DFT results

When CdZn2O3 (P3m1, No. 156) is calculated with RPA@r2SCAN, the E_f is -1.50 eV per atom.
We ran N12 on SrCuGe2Si (I4mm, No. 107) and found that its density of states within about 0.2 eV of the Fermi energy is 0.218 states/eV per atom.
We ran DFT-PBEsol on Ag2Zn2AlGaTe6 (P1, No. 1) (under 1.5 GPa) and found that its volume is 28.4 Å³/atom.
When SrPd2P2 (P4/mmm, No. 123) is calculated with PET-OMat-S (machine-learned potential), the Voigt–Reuss–Hill shear modulus is 40.80 GPa, the modulus of elasticity (Hill average) is 106.5 GPa, the C11 is 147.3 GPa, the C12 is 57.28 GPa, the C13 is 55.91 GPa and the C33 is 193.1 GPa.
When ScInAlN3 (P3m1) (-0.75% uniaxial strain along [1-100]) is calculated with DFT-r2SCAN, the average transverse strain is 0.186 %.
When ZnBiI (Cmcm, No. 63) is calculated with DFT-PBEsol (remark: doubtful: it includes the strain energy of another functional's geometry), the E_f is -0.27 eV per atom.
When RbK2I3 (P-3m1, No. 164) is calculated with DFT-PBEsol, the ΘD (elastic) is 122.9 K.
We ran DFT-r2SCAN on LiCuGa2O4 (P-6m2, No. 187) (remark: without LO-TO splitting) and found that its ω_max(Γ) is 905 cm-1.
We ran DFT-HSE06 on Zn4SSe3 (P3m1, No. 156) (under 6 GPa) and found that its a-axis length is 3.872 angstrom, its lattice parameter c is 12.74 angstrom, its density ρ is 5.326 g cm⁻³, its mean nearest-neighbor separation is 2.360 angstrom, its shortest bond length from Se to its first coordination sphere is 2.390 angstrom and its distance from Se to its farthest first-shell neighbor is 2.413 angstrom.
We ran DFT-PBEsol on SrHfCoAs2 (I-4m2, No. 119) and found that its lowest optical phonon frequency at Γ (imaginary shown as negative) is 82.81 cm-1.
We ran DFT-PBEsol on 4H hexagonal Ag and found that its volume is 16.7 Å³/atom. In the lab, it shows a volume of 18.04 Å³/atom (diffraction).
When Ta8Cu (I4/mmm, No. 139) is calculated with HSE03, the density of states within about 0.2 eV of the Fermi energy is 0.750 states/eV per atom.
We ran MACE-MPA-0 (machine-learned potential) on Sc4As3Te (Cmmm, No. 65) (remark: without LO-TO splitting) and found that its ω_max(Γ) is 251 cm-1.
We ran DFT-PBEsol on SiSeS (I212121, No. 24) and found that its volume is 23.6 Å³/atom.
We ran DFT-r2SCAN on LaFeF6 (Fm-3m, No. 225) (under biaxial strain of -1.6% in the (110) plane) and found that its lowest optical phonon frequency at Γ (imaginary shown as negative) is -60.82 cm-1.
When In4GaP5 (I-4, No. 82) is calculated with DFT-r2SCAN, the a-axis length is 9.187 angstrom, the lattice parameter c is 5.817 angstrom, the density ρ is 4.625 g cm⁻³ and the mean nearest-neighbor separation is 2.462 angstrom.
We ran DFT-PBEsol on ZnIn4N4S (R3m, No. 160) (under biaxial strain of +1% in the (0001) plane) and found that its volume is 16.4 Å³/atom.
When HfZrCuZn (P4mm, No. 99) is calculated with DFT-PBEsol, the E_f is -0.18 eV per atom.
We ran DFT-PBEsol on Mg4La (I4/m, No. 87) and found that its ρ(300 K) is 46.9 uOhm cm.
When SnSTe (I212121, No. 24) (-3% [100] uniaxial strain, lateral dimensions fixed) is calculated with DD-RSH-CAM+SOC, the calculated min. direct gap is 2.051 eV.
When LiNi2Si (Fm-3m, No. 225) is calculated with AM05, the lowest optical phonon frequency at Γ (imaginary shown as negative) is 204.3 cm-1.
When NaLiBaSnO4 (I-4) is calculated with DFT-HSE06, the calculated band gap is 4.31 eV.
When Ba2AlO3Br (P4/nmm) is calculated with GAM, the hole effective mass mh* harmonically averaged over directions is 1.572 m0.
We ran DFT-r2SCAN on TiPdPtAu (I-4m2, No. 119) (remark: without LO-TO splitting) and found that its ω_max(Γ) is 208 cm-1.
We ran DFT-HSE06 on NaCl-type CdS and found that its calculated min. direct gap is 2.746 eV. In the lab, CdS (greenockite, P63mc) shows a band gap of 2.4 eV.
We ran SCAN+rVV10 on BaSr4Ca (P4/mmm, No. 123) and found that its density of states within about 0.2 eV of the Fermi energy is 1.214 states/eV per atom.
When MgAgCl3 (P-31m) (+2.4% biaxial strain in the (11-20) plane) is calculated with DFT-PBEsol, the calculated band gap is 3.06 eV.
We ran DFT-r2SCAN on Ta3Ni (Pm-3n, No. 223) (fixed Ta3Pd cell) and found that its mean nearest-neighbor separation is 2.659 angstrom and its average of the 12 shortest interatomic distances from the Ni site is 2.887 angstrom.
When ScN (R3m, No. 160) is calculated with DFT-PBEsol (remark: without LO-TO splitting), the ω_max(Γ) is 674 cm-1. As measured, ScN (Fm-3m) has a highest zone-centre phonon of 340.7 cm⁻¹ (film, spectroscopic ellipsometry).
When MoPtS3Te (P3m1, No. 156) is calculated with rVV10, the lowest optical phonon frequency at Γ (imaginary shown as negative) is 24.78 cm-1.
We ran PBEsol+SOC on NiAs-type VS and found that its density of states within about 0.2 eV of the Fermi energy is 0.773 states/eV per atom.
When LaCoPoO6 (P312) is calculated with PBEsol+U (remark: doubtful), the hole effective mass mh* harmonically averaged over directions is 4.352 m0.